Computed values

* titanium dioxide (space group Pnma, No. 62), (001) surface plane, 18.1 Å thick: DFT (r2SCAN) VBM depth below vacuum 6.91 eV [observed: TiO2 (P42/mnm): ionisation energy 7.36 eV (single crystal, (001) face, photoelectron spectroscopy)]
* TaSSe (space group P63mc, No. 186), 2D form, 2 layers thick: PBE+D3(BJ) (remark: doubtful) work function φ 5.48 eV
* rhombohedral molybdenum disulphide, 2D form, 3 layers thick: DFT-PBEsol (remark: doubtful) VBM depth below vacuum 5.34 eV [observed: MoS2 (2H monolayer, P63/mmc): ionisation energy 6.02 eV (monolayer, UPS)]
* indium antimonide, neutral antisite In on the Sb sublattice (InSb), 32-atom host supercell: DFT-PBEsol (remark: doubtful: the moment doesn't fit the electron count, so bands are partly filled on this k-mesh) total spin moment ms of the cell 0.915 μB, largest single-site spin moment (m_max) 0.096 μB
* CrB-type strontium monosilicide, (001) surface plane, 8.1 Å thick: DFT-PBE work function φ 2.95 eV
* Ga3PAsSb (space group Imm2, No. 44): DFT-PBEsol formation enthalpy -0.23 eV/atom
* Li2IrGa (space group F-43m), (110) surface, 4.2 Å film: DFT-PBEsol mean nearest-neighbour (NN) spacing 2.501 Å, separation of the film's two opposite outermost atomic planes 3.010 Å, shortest nearest-neighbor distance 2.412 Å
* Ti5NbN6 (space group C2/m, No. 12), (100) surface plane, 19.1 Å thick: rev-vdW-DF2 work function φ 3.40 eV